vacancy-ordered double perovskite Rb2PtI6: calculated and measured properties

### Lattice constant a
| source | value | notes |
|---|---|---|
| lab | 11.217 Å | diffraction |
| DFT (r2SCAN) | 11.38 Å | calculated |
| DFT (PBEsol) | 11.14 Å | calculated |
| DFT (PBE) | 11.54 Å | calculated |

### Volume
| source | value | notes |
|---|---|---|
| lab | 39.20 Å³/atom | diffraction |
| DFT (PBE) | 42.76 Å³/atom | calculated |
| DFT (r2SCAN) | 40.89 Å³/atom | calculated |
| SevenNet-l3i5 (machine-learned potential) | 42.67 Å³/atom | calculated |
| PET-OMAD-S (machine-learned potential) | 38.29 Å³/atom | calculated |
| LAK | 41.42 Å³/atom | calculated |
| PET-OMat-S (machine-learned potential) | 42.52 Å³/atom | calculated |
| vdW-DF-cx | 38.45 Å³/atom | calculated |
| TPSS | 43.07 Å³/atom | calculated |
| SevenNet-0+D3(BJ) (machine-learned potential) | 38.04 Å³/atom | calculated |
| BLYP | 43.66 Å³/atom | calculated |
| r2SCAN+rVV10 | 38.8 Å³/atom | calculated |
| DFT (LDA) | 35.61 Å³/atom | calculated |
| DFT (PBEsol) | 38.44 Å³/atom | calculated |
| HSEsol | 38.99 Å³/atom | calculated |

### Band gap
| source | value | notes |
|---|---|---|
| lab | 1.33 eV | powder |
| rev-vdW-DF2 | 0.19 eV | calculated |
| QSGW with the vertex | 1.84 eV | calculated |
| HSEsol | 1.11 eV | calculated |
| DFT (LDA) | 0.00 eV | calculated |
| HSE06@PBE | 0.99 eV | calculated |
| mBJ | 0.84 eV | calculated |
| LAK | 0.66 eV | calculated |
| GW (G₀W₀@r2SCAN) | 1.72 eV | calculated |
| DFT (PBE) | 0.50 eV | calculated |
| hybrid DFT (HSE06) | 1.02 eV | calculated |
| DFT (PBEsol) | 0.23 eV | calculated |
| DFT (r2SCAN) | 0.61 eV | calculated |
| SCAN | 0.55 eV | calculated |
| BLYP | 0.31 eV | calculated |